Calculated properties

With hybrid DFT (HSE06), we obtain for a neutral Ti-on-Ta antisite (Ti(Ta)) (8-fold site) in MgTiTa2O8 in C2 (24-atom cell) a computed width of the largest electronic gap close to E_F of 3.555 eV, a computed energy of the lowest unoccupied state relative to the highest occupied state of 0.000 eV, a total magnetization of the cell of 1 μB and a maximum site-projected spin moment of 0.141 μB.
Calculations on a neutral S-on-Se antisite (S(Se)) (site 2 of 3) in ordered GeS0.25Se0.75 in P2_1/m (32-atom cell) with hybrid DFT (HSE06) yield a computed width of the largest electronic gap close to E_F of 1.480 eV and a computed energy of the lowest unoccupied state relative to the highest occupied state of 1.480 eV. In the lab, GeS0.25Se0.75 (alloy, Pnma) shows a band gap of 1.27 eV (nanostructure, diffuse reflectance).
Calculations on Th3P4-type Th3As4 with WC yield a computed width of the largest electronic gap close to E_F of 0.256 eV and a computed energy of the lowest unoccupied state relative to the highest occupied state of 0.256 eV. In experiments on it, the band gap is 0.43 eV (experimental value quoted from the Gmelin handbook).
With WC, we obtain for I substituting for Cl in Tl3ClBr2 in C2/m (1 in 5) a computed width of the largest electronic gap close to E_F of 2.047 eV and a computed energy of the lowest unoccupied state relative to the highest occupied state of 2.047 eV.
Calculations on the neutral Zr vacancy (V(Zr)) in NaBiZr2O6 in C2/m (30-atom cell) with HISS yield a computed width of the largest electronic gap close to E_F of 3.050 eV and a computed energy of the lowest unoccupied state relative to the highest occupied state of 3.050 eV.
Calculations on a Co atom occupying a Mg lattice site (Co(Mg)) in Mg2C in Fm-3m (1 in 32) with DD-PBE0 yield a computed width of the largest electronic gap close to E_F of 1.169 eV, a computed energy of the lowest unoccupied state relative to the highest occupied state of 1.169 eV, a total magnetization of the cell of 3 μB and a maximum site-projected spin moment of 2.264 μB.
With RS-DDH+SOC, we obtain for a Si atom occupying a Sn lattice site (Si(Sn)) in SrSnGeO5 in C2/c (1 in 4) a computed width of the largest electronic gap close to E_F of 5.369 eV and a computed energy of the lowest unoccupied state relative to the highest occupied state of 5.369 eV.
With SCAN, we obtain for a Sr atom occupying a K lattice site (Sr(K)) (next to 2 K and 7 Sb) in KSb in P2_1/c (1 in 16) a computed width of the largest electronic gap close to E_F of 0.784 eV and a computed energy of the lowest unoccupied state relative to the highest occupied state of 0.000 eV. Measurements on undoped KSb (P21/c) find a band gap of 0.9 eV.
With MS-PBEl, we obtain for a Cl atom occupying an O lattice site (Cl(O)) in LiBi3O4At2 in C2 (1 in 12) a computed width of the largest electronic gap close to E_F of 0.873 eV and a computed energy of the lowest unoccupied state relative to the highest occupied state of 0.000 eV.
With DD-r2SCANH, we obtain for wurtzite GaP in P63mc a computed width of the largest electronic gap close to E_F of 2.299 eV and a computed energy of the lowest unoccupied state relative to the highest occupied state of 2.299 eV. In experiments on GaP (P63mc), the band gap is 2.19 eV (nanostructure, film, 10 K, photoluminescence excitation).
Calculations on a Sb atom occupying a Se lattice site (Sb(Se)) (site 3 of 3) in a sheet of ordered InSe0.75S0.25 (1 in 12) with DFT-PBEsol yield a computed width of the largest electronic gap close to E_F of 1.054 eV and a computed energy of the lowest unoccupied state relative to the highest occupied state of 0.187 eV.
Calculations on LiCaAs in P4/nmm with DSH yield a computed width of the largest electronic gap close to E_F of 1.920 eV and a computed energy of the lowest unoccupied state relative to the highest occupied state of 1.920 eV.
With DFT (r2SCAN), we obtain for double perovskite Ba2MgUO6 a computed width of the largest electronic gap close to E_F of 2.325 eV and a computed energy of the lowest unoccupied state relative to the highest occupied state of 2.325 eV.
Calculations on a neutral Te-on-Cd antisite (site 7 of 7) in Cd7ZnSe5Te3 in P3m1 (48-atom cell) with hybrid DFT (HSE06) yield a computed width of the largest electronic gap close to E_F of 1.013 eV and a computed energy of the lowest unoccupied state relative to the highest occupied state of 1.013 eV.
Calculations on Cd4SSe2Te in Pma2 with DFT-PBEsol yield a computed width of the largest electronic gap close to E_F of 0.351 eV and a computed energy of the lowest unoccupied state relative to the highest occupied state of 0.351 eV.
With DFT (LDA), we obtain for the neutral Cu interstitial (Cu(i)) in HgBr2 in P-3m1 (27-atom cell) (remark: doubtful: the moment doesn't fit the electron count, so bands are partly filled on this k-mesh) a computed width of the largest electronic gap close to E_F of 0.743 eV and a computed energy of the lowest unoccupied state relative to the highest occupied state of 0.000 eV. In the lab, undoped HgBr2 (Cmc21) shows a band gap of 3.6 eV.
Calculations on SnS2 in C2/m with N12-SX yield a computed width of the largest electronic gap close to E_F of 3.236 eV and a computed energy of the lowest unoccupied state relative to the highest occupied state of 3.236 eV. When SnS2 (P-3m1) is measured, the band gap is 2.2 eV (298 K, direct).
Calculations on a neutral N vacancy (4-fold site) in ZrGeSiN4 in I212121 (28-atom cell) with DFT (r2SCAN) yield a computed width of the largest electronic gap close to E_F of 0.760 eV and a computed energy of the lowest unoccupied state relative to the highest occupied state of 0.394 eV.
With DFT (r2SCAN), we obtain for Pt substituting for Ni in NiC2N2S2 in C2/m (1 in 4) (remark: doubtful) a computed width of the largest electronic gap close to E_F of 1.045 eV. Experimentally, undoped NiC2N2S2 (C2/m) has a band gap of 2.5 eV (powder, diffuse reflectance).
Calculations on an ultrathin sheet of ordered Sn0.5Ge0.5Te with HSEsol yield a computed width of the largest electronic gap close to E_F of 1.289 eV and a computed energy of the lowest unoccupied state relative to the highest occupied state of 1.289 eV.
With HSE06+D3(BJ), we obtain for Sr substituting for In in InSiTe3 in P-31m (12.5% Sr) a computed width of the largest electronic gap close to E_F of 0.851 eV and a computed energy of the lowest unoccupied state relative to the highest occupied state of 0.000 eV.
With hybrid DFT (HSE06), we obtain for neutral interstitial S (S(i)) in CdZn5S6 in R3 (24-atom cell) a computed width of the largest electronic gap close to E_F of 2.997 eV and a computed energy of the lowest unoccupied state relative to the highest occupied state of 2.997 eV.
With r2SCAN+rVV10, we obtain for a Mn atom occupying a Fe lattice site (Mn(Fe)) in double perovskite Ca2FeSbO6 (1 in 4) (remark: not the ground state; doubtful) a computed width of the largest electronic gap close to E_F of 0.706 eV.
With PBE0-1/3, we obtain for a Pb atom occupying an Al lattice site (Pb(Al)) in CuZn2AlS4 in I-42m (1 in 5) (remark: doubtful) a computed width of the largest electronic gap close to E_F of 1.777 eV.
With DD-RSH-CAM, we obtain for Ge substituting for N in wurtzite AlN in P63mc (1 in 24) (remark: doubtful: the run may have ended in a false, metastable or unconverged electronic or spin state) a computed width of the largest electronic gap close to E_F of 2.637 eV and a computed energy of the lowest unoccupied state relative to the highest occupied state of 0.000 eV. Measurements on undoped AlN (adamantine, P63mc) find a band gap of 6.2 eV (300 K).
With r2SCAN+rVV10, we obtain for a neutral W-on-Mo antisite (W(Mo)) (site 2 of 2) in ordered W0.25Mo0.75Se2 in Imm2 (24-atom cell) a computed width of the largest electronic gap close to E_F of 1.020 eV and a computed energy of the lowest unoccupied state relative to the highest occupied state of 1.020 eV.
Calculations on BeB2C2 in Pmmn with DFT (r2SCAN) yield a computed width of the largest electronic gap close to E_F of 0.417 eV and a computed energy of the lowest unoccupied state relative to the highest occupied state of 0.417 eV.
Calculations on S substituting for Se (3-fold site) in Cs2BaCd2Se4 in C2/m (1 in 12) with DSH yield a computed width of the largest electronic gap close to E_F of 3.110 eV and a computed energy of the lowest unoccupied state relative to the highest occupied state of 3.110 eV.
Calculations on a Bi atom occupying a Si lattice site (Bi(Si)) in Cu2SiS3 in Cmc2_1 (1 in 6) with r2SCAN+SOC yield a computed width of the largest electronic gap close to E_F of 1.378 eV and a computed energy of the lowest unoccupied state relative to the highest occupied state of 0.000 eV. In the lab, undoped Cu2SiS3 (Cc) shows a band gap of 2.56 eV (powder).
Calculations on a Br atom occupying a Cl lattice site (Br(Cl)) (3-fold site) in NaAgCl6 in P-1 (1 in 24) with rVV10 yield a computed width of the largest electronic gap close to E_F of 1.460 eV and a computed energy of the lowest unoccupied state relative to the highest occupied state of 0.667 eV.
Calculations on As substituting for Mg in orthorhombic MgGeN2 in Pna21 (12.5% As) with B3LYP yield a computed width of the largest electronic gap close to E_F of 1.799 eV, a computed energy of the lowest unoccupied state relative to the highest occupied state of 1.799 eV, a total magnetization of the cell of 1 μB and a maximum site-projected spin moment of 0.253 μB. As measured, MgGeN2 (Pna21) has a band gap of 4.28 eV (film, optical transmittance).
Calculations on P substituting for O in AgAlO2 in P63/mmc (1 in 16) with SCAN yield a computed width of the largest electronic gap close to E_F of 0.528 eV and a computed energy of the lowest unoccupied state relative to the highest occupied state of 0.000 eV. As measured, undoped AgAlO2 (Pna21) has a band gap of 2.95 eV (powder).